Formula & Symmetry & Case & Method & Remark & Result & experimental value \\
\hline
Ti2SrBaO6 & Amm2 & - & PBE+U & doubtful & direction-averaged hole mass m_h (harmonic mean) 1.155 mₑ & - \\
GaCu2Sr & R-3m & - & r²SCAN & - & V/N 20.8 A^3/atom & volume 20.96 Å³/atom (diffraction) \\
In4Te2SeS & P3m1 & P3m1 atomic arrangement with 25% mixed pairs & HSE06@PBE & doubtful: the gap is so narrow that the bands may be crossed or inverted & theoretical band gap E_g 0.12 eV & - \\
Tl2VCS & P-6m2 & - & BLYP & - & total magnetic moment per atom 0.21 μ_B/atom & - \\
HfSSe & P3m1 & - & HSE06@PBE & - & theoretical band gap E_g 0.94 eV & - \\
Sc5Lu3Se & P-62m & - & PET-OMat-S (machine-learned potential) & - & G_VRH 29.72 GPa; Hill-averaged Young's modulus 74.80 GPa; elastic constant C11 86.04 GPa; elastic constant C12 33.95 GPa; elastic constant C13 35.36 GPa; elastic constant C33 83.03 GPa & - \\
cassiterite (SnO2) & - & +1.5% (110) biaxial strain & PET-MAD-S 1.6+D3(BJ) (machine-learned potential) & without LO-TO splitting & top zone-centre optical mode 745 cm^-1 & unstrained SnO2 (rutile, P42/mnm): highest zone-centre phonon 776 cm⁻¹ (single crystal, B2g, Raman) \\
2H-GaAs & - & - & GFN1-xTB (tight binding) & - & elastic constant C44 20.33 GPa; isotropic Poisson ratio (VRH) 0.279; hardness (Vickers, empirical estimate) 4.146 GPa; polycrystalline longitudinal sound velocity 4.240 km s⁻¹; polycrystalline transverse sound velocity 2.346 km s⁻¹; θ_D^el 269.5 K & GaAs (F-43m): Knoop hardness 7.5 GPa, longitudinal speed of sound 5.24 km/s, transverse speed of sound 3.35 km/s (300 K); GaAs (sphalerite, F-43m): Poisson's ratio 0.29; GaAs (zincblende, F-43m): Debye temperature 344 K (300 K) \\
IrCo4Al7 & Pmmm & - & SevenNet-l3i5 (machine-learned potential) & - & V/N 14.9 A^3/atom & - \\
corundum-type V2O3 & R-3c & - & LDA & doubtful & mean density of states in a window of roughly ±0.2 eV centred on E_F 0.398 states/eV per atom; spin polarisation near the Fermi level 19.62 % & - \\
HfZr2TiSi4 & Pmm2 & at 12 GPa & PBEsol & - & mean density of states in a window of roughly ±0.2 eV centred on E_F 0.458 states/eV per atom & - \\
Cs4GaNbBr12 & R-3m & on the lattice of Cs4InNbBr12 & PBE & - & ⟨d_NN⟩ 2.810 angstrom; mean bond length between the Ga site and its 6 nearest neighbours 2.600 angstrom & - \\
TaSi2CGe2 & P3m1 & - & PET-OMAD-S (machine-learned potential) & - & elastic constant C11 153.6 GPa; elastic constant C12 98.64 GPa; elastic constant C13 33.73 GPa; elastic constant C33 96.36 GPa; elastic constant C44 0.01 GPa & - \\
ZrSSe & - & 2D form, ε_biax = +2% in plane & PBEsol & doubtful & IP 5.98 eV & - \\
Fe2NCl & P3m1 & - & PET-OMat-S (machine-learned potential) & - & bulk modulus B 69 GPa & - \\
Sr3MgNb2O9 & P-3m1 & - & WC & doubtful & direction-averaged hole mass m_h (harmonic mean) 1.236 mₑ & - \\